* orthorhombic Nb₂AsP in Imm2, No. 44, ε_biax = +1% in the (001) plane: GGA-PBE (remark: without LO-TO splitting) highest optical phonon frequency at Γ 361 cm-1
* alpha-germanium telluride in R3m, No. 160, pressure: 6 GPa: r²SCAN (remark: without LO-TO splitting) highest optical phonon frequency at Γ 135 cm-1; vs expt.: GeTe (rhombohedral, R3m) at ambient pressure: highest zone-centre phonon 123 cm⁻¹ (A1 mode, Raman)
* trigonal Mn₂CoFe₃ in P3m1, No. 156: PET-OMat-S (machine-learned potential) (remark: without LO-TO splitting) highest optical phonon frequency at Γ 281 cm-1
* orthorhombic MoTi in Cmmm, No. 65, shear strain of +2.25% between the [100] and [010] directions: PET-OMAD-S (machine-learned potential) (remark: without LO-TO splitting) highest optical phonon frequency at Γ 236 cm-1
* ScSbSeTe₂, atomically thin sheet: MACE-MPA-0 (machine-learned potential) (remark: without LO-TO splitting) highest optical phonon frequency at Γ 224 cm-1
* trigonal Zn₂Mg₂SSe₃ in P3m1, No. 156, +1% (0001) biaxial strain, out-of-plane dimension fixed: GGA-PBEsol (remark: without LO-TO splitting) highest optical phonon frequency at Γ 331 cm-1
* CaC2-type strontium carbide, under uniaxial strain of +3% in the [110] direction: GGA-PBEsol (remark: without LO-TO splitting) highest optical phonon frequency at Γ 1840 cm-1; vs expt.: unstrained SrC2 (I4/mmm): highest zone-centre phonon 1850 cm⁻¹ (powder)
* hcp cadmium, under uniaxial strain of +0.75% in the [112̄0] direction: PET-MAD-S 1.6 (machine-learned potential) (remark: without LO-TO splitting) highest optical phonon frequency at Γ 91 cm-1
* tetragonal Hf₂CS₂ in I4/mmm, No. 139: PBE+D3(BJ) (remark: without LO-TO splitting) highest optical phonon frequency at Γ 587 cm-1
* monoclinic W₂ZnMgO₈ in P2, No. 3: GGA-PBE (remark: without LO-TO splitting) highest optical phonon frequency at Γ 872 cm-1
* tetragonal lithium indium oxide in P4/mmm, No. 123, pressure: 15 GPa: rev-vdW-DF2 (remark: without LO-TO splitting) highest optical phonon frequency at Γ 748 cm-1
* orthorhombic NbHf₂Mg in Pmm2, No. 25: SevenNet-0 (machine-learned potential) (remark: without LO-TO splitting) highest optical phonon frequency at Γ 253 cm-1